Simulation summary

Task: estimate the optB88-vdW result for a (001) slab of NbSi (space group P2$_{1}$3, No. 198) (7.5 Å slab).
Answer: calculated band gap 0.00 eV

Q: What does hybrid DFT (HSE06) give for the (010) surface of CuPdBiSe3 (space group P212121) (7.9 Å film)?
A: The mean distance to the nearest neighbour is 2.449 Å, the distance between the film's outermost nuclei is 6.658 Å and the shortest distance between two atoms is 2.355 Å.

Q: What does HSE06@PBE give for a sheet of ZrS3 (space group P21/m) (2 layers)?
A: The electron affinity is 4.34 eV.

Task: estimate the MS-B86bl result for a neutral vacancy on the cesium sublattice (next to 4 Au, 6 Cs and 4 I) in Au$_{2}$Cs$_{3}$I (space group P4/mmm, No. 123) (24-atom simulation cell).
Answer: calculated gap between filled and empty levels 0.000 eV

Q: What does MACE-MPA-0 (machine-learned potential) give for TiNi$_{6}$Si$_{2}$Ge$_{2}$ (space group Amm2, No. 38)?
A: The transverse speed of sound in a polycrystal is 2.932 km/s and the elastic Debye temperature is 421.7 K.

Q: What does DFT-PBEsol give for Mo$_{8}$Nb$_{2}$Hf (space group C2/m, No. 12)?
A: The elastic Debye temperature is 404.9 K.

Task: estimate the MS0 result for the neutral hydrogen interstitial in Ga$_{3}$InP$_{2}$As$_{2}$ (space group P$\bar{4}$m2, No. 115) (32-atom simulation cell).
Answer: calculated widest gap near the Fermi level 0.915 eV and calculated gap between filled and empty levels 0.000 eV

Q: What does r2SCANh give for a hydrogen atom occupying an oxygen lattice site (site 1 of 3) in thortveitite-type calcium pyroarsenate (space group C2/m, No. 12) (1 out of 21)?
A: The net spin moment of the cell is 1 μB and the largest spin moment on one atom is 0.166 μB.

Task: estimate the PBEsol+D3(BJ) result for a silicon atom occupying a germanium lattice site in AgMgBaGe$_{2}$ (space group I$\bar{4}$m2, No. 119) (1 out of 10).
Answer: density of states within about 0.4 eV of the Fermi level 0.283 states/eV per atom

Q: What does SevenNet-l3i5 (machine-learned potential) give for a (10$\bar{1}$0) slab of Ga$_{2}$RuY$_{6}$ (space group P$\bar{6}$2m, No. 189) (20.0 Å slab)?
A: The surface energy is 0.78 J/m².

Task: estimate the GW (G₀W₀@PBE) result for a (101) slab of silver tetraiodomercurate (Ag$_{2}$HgI$_{4}$) (space group I$\bar{4}$2m, No. 121) (5.7 Å slab).
Answer: calculated band gap 4.09 eV
In experiments on Ag2HgI4 (I-4), the band gap is 2.45 eV (nanostructure, diffuse reflectance).

Task: estimate the DFT (r2SCAN) result for a platinum atom occupying an iridium lattice site in A15 IrNb$_{3}$ (25% Pt doping).
Answer: density of states within about 0.4 eV of the Fermi level 0.776 states/eV per atom

Task: estimate the DFT-PBEsol result for an aluminum atom occupying a cobalt lattice site (next to 8 Ga) in Ga$_{2}$ZnCo$_{3}$ (space group P4/mmm, No. 123) (1 out of 12).
Answer: spin polarisation near the Fermi level 0.92 %, net spin moment of the cell 0.573 μB and largest spin moment on one atom 0.354 μB

Q: What does DFT-PBEsol give for a (100) slab of Ru$_{2}$BaO$_{6}$ (space group Pbam, No. 55) (12.0 Å slab)?
A: The work function is 4.63 eV.

Q: What does vdW-DF3-opt1 give for an antimony atom occupying a bismuth lattice site in PdBi$_{2}$ (space group Fm$\bar{3}$m, No. 225) (1 out of 16)?
A: The density of states within about 0.4 eV of the Fermi level is 0.394 states/eV per atom.

Task: estimate the hybrid DFT (HSE06) result for Co substituting for Bi (next to 6 Te) in Bi3Te2S (space group P-3m1) (1 in 18) (remark: doubtful: it includes the strain energy of another functional's geometry).
Answer: substitution energy 1.16 eV